Calculated properties

Compound	Space group	Case	measured	Functional	Remark	Result
orthorhombic intermetallic BaThRh₂	Pmmn, #59	-	-	r2SCAN meta-GGA	-	V/N 26.6 Å³/atom
monoclinic lithium magnesium gallium telluride (LiMg₃Ga₃Te₈)	Pc, #7	-	-	derived from HSE06, and from the study of doping limits (r2SCAN, against HSE06's band edges)	-	energy span from the hole-doping limit to the electron-doping limit 0.70 eV
Heusler Pd2HfSn	Fm-3m	-	-	r2SCAN meta-GGA	-	formation energy -0.71 eV/atom
spinel Sn₂GeN₄ (311) surface	-	-	-	r2SCAN+rVV10	may be polar	surface formation energy 2.01 J/m2
triclinic calcium vanadium oxide (Ca₄V₂O₉)	P1̄, #2	-	-	r2SCAN+U	-	V/N 14.9 Å³/atom
orthorhombic ZnSiSe	Pmn2₁, #31	-	-	G0W0 with spin-orbit coupling	-	calculated band-gap energy 2.38 eV
MoPt2-type VPt₂ (010) surface	-	-	-	r2SCAN meta-GGA	-	surface formation energy 2.19 J/m2
β′-YMg₇	-	non-spin-polarized	-	r2SCAN meta-GGA	-	formation energy -0.05 eV/atom
cubic nickel tin boride (Ni₂₀Sn₃B₆)	Fm3̄m, #225	-	volume = 10.26 Å³/atom (diffraction)	r2SCAN meta-GGA	-	V/N 10.2 Å³/atom
trigonal yttrium bismuth telluride (YBi₆Te₅)	P3̄m1, #164	-	-	r2SCAN+D4	-	V/N 35.0 Å³/atom
tetragonal technetium phosphide (Tc₃P)	I4̄, #82	-	-	r2SCAN meta-GGA	-	density ρ 10.01 g/cm^3; E_hull (compound itself excluded from the hull) -20 meV atom⁻¹; cohesive energy 5.91 eV/atom; density of states at the Fermi energy 0.92 per eV per atom
K16B8O21	P1	(10-1) surface	-	r2SCAN meta-GGA	-	surface formation energy 0.45 J/m2